First-principles data

[PBE] 2H-Au: atomic volume = 18.0 Å3/atom [measured: volume 17.77 Å³/atom (diffraction)]
[PET-MAD-S 1.6 (machine-learned potential)] Al₂In₃P₃Sb₂ (space group No. 8): atomic volume = 26.8 Å3/atom